Calculations on scandium metaphosphate (ScP$_{3}$O$_{9}$) (Cc) with r2SCAN with independent particles and HSE06's gap, at long wavelengths yield a long-wavelength birefringence in the independent-particle approximation of 0.016 and a static refractive index in the independent-particle approximation of 1.59.

Calculations on ZnBe3Se4 (P-43m) with an independent-particle absorption spectrum (r2SCAN+rVV10, shifted to HSE06's gap) yield a long-wavelength birefringence in the independent-particle approximation of 0.000, a spread in the absorption edge across light polarizations of 0.00 eV, a static refractive index in the independent-particle approximation of 2.39, an ε$_{∞}$ (IPA) of 5.72 and a computed offset of the absorption edge above E$_{g}$ of 0.49 eV.

With an independent-particle absorption spectrum (r2SCAN, shifted to HSE06's gap), we obtain for CaLiAs (Pnma) a long-wavelength birefringence in the independent-particle approximation of 0.032, a spread in the absorption edge across light polarizations of 0.39 eV, a static refractive index in the independent-particle approximation of 2.78, an ε$_{∞}$ (IPA) of 7.73, a photovoltaic efficiency limit for an absorber thickness of 50 nm of 6.0 % and a computed offset of the absorption edge above E$_{g}$ of 0.54 eV.

Calculations on Rb2Ta3Br9 (C2/m) with r2SCAN with independent particles and HSE06's gap, at long wavelengths yield a long-wavelength birefringence in the independent-particle approximation of 0.006 and a static refractive index in the independent-particle approximation of 2.25.

Calculations on Cu4TiSe4 (I-42m) with r2SCAN+rVV10 with independent particles and HSE06's gap, at long wavelengths yield a long-wavelength birefringence in the independent-particle approximation of 0.030 and a static refractive index in the independent-particle approximation of 3.02.

Calculations on Cu2ZnSiTeSe3 (Cm) with r2SCAN+rVV10 with independent particles and HSE06's gap, at long wavelengths yield a long-wavelength birefringence in the independent-particle approximation of 0.121 and a static refractive index in the independent-particle approximation of 2.86.

With r2SCAN with independent particles and HSE06's gap, at long wavelengths, we obtain for orthorhombic dicalcium silicide (Pnma) a long-wavelength birefringence in the independent-particle approximation of 0.106 and a static refractive index in the independent-particle approximation of 3.58. In experiments on Ca2Si (Pnma), the refractive index is 3.53 (film, transmission and reflection spectra).

Calculations on TiGeO$_{4}$ (I4$_{1}$md) with r2SCAN with independent particles and HSE06's gap, at long wavelengths yield a long-wavelength birefringence in the independent-particle approximation of 0.135 and a static refractive index in the independent-particle approximation of 2.21.